First-principles data

When Sn3GeO8 [Immm] is calculated with DFT-PBEsol (remark: doubtful: it includes the strain energy of another functional's geometry), the formation energy from the elements is -1.72 eV per atom. As measured, unstrained Ta2O5 (phase not stated) has a band gap of 4.0 eV (approximate). When orthorhombic Ta2O5 (tantalum pentoxide) [Pmm2] (-1% (001) biaxial strain) is calculated with PBE0@PBE, the theoretical VBM–CBM gap is 4.54 eV. We ran HSE06@PBE on ReAu2Cl6 [R-3] (remark: not the ground state) and found that its largest local magnetic moment (spin contribution) is 2.097 μB. When monoclinic InAl3As4 [Cm] (+2% [001] uniaxial strain) is calculated with SevenNet-l3i5+D3(BJ) (machine-learned potential), the volume is 24.4 Å3/atom. We ran DFT-r2SCAN on hexagonal HfMo2N3 [P-6m2] (+2.4% (0001) biaxial strain) and found that its volume is 11.0 Å3/atom. As measured, TiC (Fm-3m) at ambient pressure has a volume of 10.13 Å³/atom (diffraction). When rock-salt TiC [Fm-3m] (at 2.5 GPa) is calculated with DFT-PBEsol, the volume is 9.8 Å3/atom. We ran DFT-PBE on AgNO3 [R-3c] (on the lattice of NaNO3) and found that its harmonic mean of the directional hole effective masses is 2.296 m₀. We ran DFT-PBE on tetragonal BaFe2HfO6 [P4/mmm] and found that its formation energy from the elements is -1.89 eV per atom. When hexagonal barium bromide is calculated with HSE06@PBE, the theoretical VBM–CBM gap is 4.89 eV. We ran PET-MAD-S 1.6 (machine-learned potential) on rhombohedral PbSi6C7 [R3m] (-0.5% (0001) biaxial strain) and found that its E_strain is 0.808 meV/atom and its mean in-plane stress (negative in compression) is -2.360 GPa. We ran MACE-MPA-0 (machine-learned potential) on trigonal Be2YNbSi2 [P-3m1] (+1% (0001) biaxial strain) and found that its volume is 15.1 Å3/atom. We ran DFT-PBE on tetragonal Cd2TeSe [P-4m2] (-4.5% (001) biaxial strain) and found that its volume is 31.5 Å3/atom. In experiments on Mg2Si (Fm-3m), the smallest direct gap is 2.1 eV (fluorite, Γ15 to Γ1 transition, from optical spectra). We ran GW (G0W0 from PBE) on antifluorite magnesium silicide and found that its theoretical min. direct gap is 2.399 eV. When monoclinic In2Ga2PSbAs2 [C2] (4 GPa) is calculated with DFT-PBE, the longest center-to-vertex distance in the Sb coordination polyhedron is 2.767 Å and the volumetric change is -6.388 %. When FeCo7 [P4/mmm] (-1.5% uniaxial strain along [100], other dimensions held) is calculated with DFT-PBE, the theoretical VBM–CBM gap is 0.00 eV. We ran DFT-r2SCAN on ScLaInAlO6 [R3] (remark: doubtful: it includes the strain energy of another functional's geometry) and found that its formation energy from the elements is -3.17 eV per atom.